Calculations on monoclinic Zn2CdMg2Te5 (space group C2) with HSE06 yield a calculated E_g of 2.53 eV.
With HSE06, we obtain for CuCd2GaSe4 (space group I-42m) a calculated E_g of 1.32 eV.
With GW (G₀W₀@r²SCAN), we obtain for monoclinic KHS2O7 (space group P2_1/c) a calculated E_g of 9.72 eV.
Calculations on Ba16Hf3Ti12SiO48 (space group Cm) (no spin) with HSE06 yield a calculated E_g of 3.81 eV.
Calculations on NiPdAl2 (space group P4/mmm) with r2SCAN yield a calculated E_g of 0.00 eV.
With r2SCAN, we obtain for Sc2Ti3Ge4 (space group P21/c) a calculated E_g of 0.00 eV.
Calculations on K2NiF4-type Ca2GeO4 (space group I4/mmm) with HSE06 yield a calculated E_g of 5.09 eV.
Calculations on cubic AgBa6Na23 (space group Fm-3m) with HSE06 yield a calculated E_g of 0.00 eV.
With HSE06, we obtain for triclinic Ba7Zn8HfC8O24F16 (space group P1) a calculated E_g of 3.43 eV.
With HSE06, we obtain for monoclinic Au2La6C (space group P2_1/c) a calculated E_g of 0.00 eV.
Calculations on orthorhombic CaSO4 (space group Cmcm) with HSE06 yield a calculated E_g of 7.55 eV.
With r2SCAN, we obtain for tetragonal GaSr2O3Br (space group P4/nmm) a calculated E_g of 2.95 eV.
Calculations on La7Ag8ScO16 (space group R-3m) with B3LYP yield a calculated E_g of 4.35 eV.
With r2SCAN, we obtain for orthorhombic Nb8SrO14 (space group Pbam) a calculated E_g of 0.41 eV.
Calculations on tetragonal Ti2ZrO6 (space group P4_2/mnm) with DD-r²SCANH with spin-orbit coupling yield a calculated E_g of 3.95 eV.
With r2SCAN, we obtain for monoclinic AlGa23Zn24O24N24 (space group Cm) a calculated E_g of 0.83 eV.
Calculations on orthorhombic MgGeN2 (space group Pna21) with evGW0 yield a calculated E_g of 4.79 eV. When MgGeN2 (Pna21) is measured, the band gap is 4.28 eV (film, optical transmittance).
Calculations on orthorhombic BiSc2Te (space group Pbcm) with HSE06 with spin-orbit coupling yield a calculated E_g of 0.00 eV.
Calculations on hexagonal antiperovskite Ba3SbN (space group P63/mmc) with QSGW yield a calculated E_g of 1.98 eV.
Calculations on Bi2Pt2O7 (space group Fd-3m) with HSE06 yield a calculated E_g of 2.12 eV.
With GW (G₀W₀@r²SCAN), we obtain for rhombohedral In8SbAs7F48 (space group R-3) (start: r²SCAN) a calculated E_g of 6.80 eV.
With PBEsol, we obtain for monoclinic Ta2TiC2 (space group C2/c) a calculated E_g of 0.00 eV.
Calculations on BaSrO2 (space group P4/mmm) with HSE06 yield a calculated E_g of 3.59 eV.
Calculations on orthorhombic NbBiO4 with r²SCAN+rVV10 yield a calculated E_g of 3.43 eV. Experimentally, NbBiO4 (Pnna) has an optical gap of 3.08 eV (at an unstated temperature, by diffuse reflectance, on a polycrystal).
Calculations on monoclinic Cd17Hg15O32 (space group C2/m) (spin-restricted) with r²SCANh yield a calculated E_g of 1.79 eV.
With r²SCANh, we obtain for Mg3BN3 (space group P63/mmc) a calculated E_g of 2.51 eV.
Calculations on triclinic TaZr15O32 (space group P1) with r2SCAN yield a calculated E_g of 0.40 eV.
With DD-r²SCANH with spin-orbit coupling, we obtain for tetragonal ZnMg3Te4 (space group I-42m) a calculated E_g of 3.29 eV.
Calculations on monoclinic Sc11Bi12YO48 (space group C2) with r²SCANh yield a calculated E_g of 2.50 eV.
Calculations on ScIn7N8 (space group Cm) with G0W0 with spin-orbit coupling yield a calculated E_g of 1.20 eV.
With HSE06, we obtain for monoclinic Cu5(NH3)4(CN)6 (space group P2_1/c) a calculated E_g of 3.02 eV.
With r²SCANh, we obtain for monoclinic ZnSr15Ge16O48 (space group Cm) a calculated E_g of 2.24 eV.